According to PET-MAD-S 1.6 (machine-learned potential), MnP-type IrSi has a volume per atom of 14.4 Å³ per atom. Measurements on it find a volume of 13.99 Å³/atom (diffraction).

At the r²SCAN level, AlSb [#136] shows a volume per atom of 31.1 Å³ per atom. Measurements on AlSb (F-43m) find a volume of 28.86 Å³/atom (diffraction).

According to GGA-PBEsol, SrCu2Sn [P63/mmc] has a volume per atom of 22.2 Å³ per atom.

According to r²SCAN, V₄ZnC₂S [#187] has a volume per atom of 11.5 Å³ per atom.

At the r²SCAN level, LaLu3Ni4Sn2 [Amm2] shows a volume per atom of 19.5 Å³ per atom.

According to rMS-RPBEl, In₃S₄ [#227] has a volume per atom of 24.9 Å³ per atom. When it is measured, the volume is 22.02 Å³/atom (diffraction).

At the r²SCAN level, SrGaTaO₅ [#15] shows a volume per atom of 13.6 Å³ per atom.

According to MACE-MPA-0 (machine-learned potential), LaPd₄Sn₆ [#121] has a volume per atom of 23.4 Å³ per atom.

At the HSE12s level, Ir₄Mg₃Si [#69] shows a volume per atom of 13.8 Å³ per atom.

At the rev-vdW-DF2 level, GeSSe [#14] shows a volume per atom of 25.7 Å³ per atom.

At the GGA-PBEsol level, CaRhN [#123] shows a volume per atom of 15.7 Å³ per atom.

At the SevenNet-l3i5 (machine-learned potential) level, Ni₃AgAl₄ [#123] shows a volume per atom of 13.3 Å³ per atom.